DFT results

At the MACE-MPA-0 (machine-learned potential) level, FeAg [P4/mmm, No. 123] (keeping the FePt lattice) shows a shear modulus (VRH average) of 64.50 GPa, a polycrystalline Young's modulus (Hill) of 173.8 GPa, an elastic stiffness constant C11 of 278.8 GPa, an elastic stiffness constant C12 of 111.5 GPa, an elastic stiffness constant C13 of 174.1 GPa and an elastic stiffness constant C33 of 226.6 GPa.
In experiments on SiC (4-layer polytype, P63mc), the Young's modulus is 405 GPa (ceramic, mixed 4H/6H, powder with 3.36 wt% O, 3.15 g/cm3). In experiments on SiC (α, P63mc), the shear modulus is 178 GPa (ceramic, 298 K, sintered). At the DFT (PBEsol) level, rock-salt SiC [Fm3̄m, No. 225] shows an average DOS within approximately ±0.2 eV of the Fermi level of 0.139 states/eV per atom, a shear modulus (VRH average) of 212.8 GPa, a polycrystalline Young's modulus (Hill) of 500.9 GPa, an elastic stiffness constant C11 of 420.6 GPa, an elastic stiffness constant C12 of 177.1 GPa and an elastic stiffness constant C44 of 309.3 GPa.
According to PET-OMat-S (machine-learned potential), Ti₂NiCu [P2₁/m, No. 11] has a V/N of 14 A^3/atom.
At the MACE-MPA-0 (machine-learned potential) level, HfPd [Pm3̄m, No. 221] shows a polycrystalline P-wave velocity of 3.758 km/s, a v_t (polycrystal) of 1.608 km/s and an elastic-constant Debye temperature T_D of 204.9 K.
At the DFT-LDA level, a sheet of BiSbI6 (-1% uniaxial strain along a shortest lattice vector) (remark: doubtful) shows a reciprocal of the direction-averaged inverse hole effective mass of 1.448 m0.
According to SCAN, HfTi₂IrSi₄ [Pm, No. 6] (ε_biax = +1.2% in the (001) plane) has a calculated band-gap energy of 0.0 eV.
In experiments on In (I4/mmm), the volume is 26.02 Å³/atom (diffraction). According to DFT (PBEsol), fcc In has a V/N of 25 A^3/atom.
At the DFT (PBEsol) level, ScGa₂AlO₆ [R3, No. 146] shows a V/N of 10 A^3/atom.
According to r2SCAN meta-GGA, a two-dimensional crystal of HfPtS₂Te₂ (+3% in-plane uniaxial strain perpendicular to the shortest lattice vector, other dimensions fixed) (remark: doubtful) has an ionization energy of 4.6 eV.
When Pt7Cu (Fm-3m) is measured, a = 7.789 Å (kitagohaite, Ca7Ge type, powder XRD) and the density is 19.958 g/cm³ (kitagohaite, Ca7Ge type, calculated from X-ray cell). According to DFT (PBE), Pt₇Cu [Fm3̄m, No. 225] has a length of lattice vector a of 7.857 angstrom, a mass density of 19.57 g/cc and an average nearest-neighbour interatomic distance of 2.778 angstrom.
At the PW91 level, Ag [Fm-3m] shows a mean magnitude of the group velocity on the Fermi surface of 14.07 10⁵ m/s.
According to DFT (PBE), Ni₂Si [P6̄2m, No. 189] (P = 5 GPa) has an average DOS within approximately ±0.2 eV of the Fermi level of 0.391 states/eV per atom.